Calculations on orthorhombic scandium ruthenium arsenide ScRuAs (Pnma) with DFT-PBE yield a volume per atom of 17 Å³/atom.

With DFT-r2SCAN, we obtain for CsRb2Au5Zn2 (Amm2) a volume per atom of 28 Å³/atom.

With r2SCAN+rVV10, we obtain for rhombohedral Na2Zr3H4O5 (R3m) a volume per atom of 12 Å³/atom.

Calculations on CaMgSi2P4 (I-4) with r2SCAN+rVV10 yield a volume per atom of 21 Å³/atom.

With DFT-r2SCAN, we obtain for trigonal Sr14C38P7 (P-3) a volume per atom of 15 Å³/atom.

With DFT-r2SCAN, we obtain for rhombohedral lanthanum chromium fluoride LaCrF6 (R-3) a volume per atom of 12 Å³/atom.

Calculations on orthorhombic molybdenum monoboride (MoB) (Pnma) with DFT-r2SCAN yield a volume per atom of 10 Å³/atom. Measurements on MoB (I41/amd) find a volume of 10.23 Å³/atom (diffraction).

With r2SCAN+rVV10, we obtain for tetragonal silver gold oxide AgAu3O6 (I41/a) a volume per atom of 13 Å³/atom.

With DFT-HSE06, we obtain for cubic cesium aluminum chloride Cs3AlCl6 (Fm-3m) a volume per atom of 35 Å³/atom.

With DFT-r2SCAN, we obtain for tetragonal Sr-Mg-Tl compound SrMg3Tl (P4/nmm) a volume per atom of 27 Å³/atom.

Calculations on TiNb3Hg (I4mm) with r2SCAN+rVV10 yield a volume per atom of 18 Å³/atom.

With r2SCAN+rVV10, we obtain for rhombohedral LiAlGeO4 (R3) a volume per atom of 12 Å³/atom. As measured, LiAlGeO4 (R-3) has a volume of 11.98 Å³/atom (diffraction).

With DFT-r2SCAN, we obtain for orthorhombic BSeS (Aea2) a volume per atom of 18 Å³/atom.

With DFT-r2SCAN, we obtain for orthorhombic zirconium nickel germanide ZrNiGe (Pnma) a volume per atom of 16 Å³/atom.

With DFT-r2SCAN, we obtain for tetragonal palladium beryllium silicide PdBeSi3 (P-4m2) a volume per atom of 16 Å³/atom.

With r2SCAN+rVV10, we obtain for columbite-type magnesium metavanadate a volume per atom of 10 Å³/atom. Experiment gives MgV2O6 (C2/m) a volume of 11.28 Å³/atom (diffraction).

With r2SCAN+rVV10, we obtain for tetragonal Ba-Hg-In compound BaHgIn3 (I4mm) a volume per atom of 29 Å³/atom.

With DFT-r2SCAN, we obtain for orthorhombic magnesium scandium oxide MgSc2O4 (Pnma) a volume per atom of 11 Å³/atom.

With DFT-r2SCAN, we obtain for tetragonal Li-Ir-Pd compound Li3IrPd2 (P4/mmm) a volume per atom of 14 Å³/atom.

With B3LYP, we obtain for orthorhombic Nb-W compound Nb5W (Cmmm) a volume per atom of 18 Å³/atom.

With DFT-r2SCAN, we obtain for tetragonal Ca6SnN2Se (P4/mmm) a volume per atom of 22 Å³/atom.

With DFT-r2SCAN, we obtain for beta-zinc molybdate a volume per atom of 11 Å³/atom. Experiment gives ZnMoO4 (P-1) a volume of 14.27 Å³/atom (diffraction).

Calculations on hexagonal RbOs2O8I (P63/mmc) with r2SCAN+rVV10 yield a volume per atom of 25 Å³/atom.

Calculations on tetragonal Ba-Ga-Al compound BaGaAl3 (I4mm) with DFT-PBEsol yield a volume per atom of 22 Å³/atom.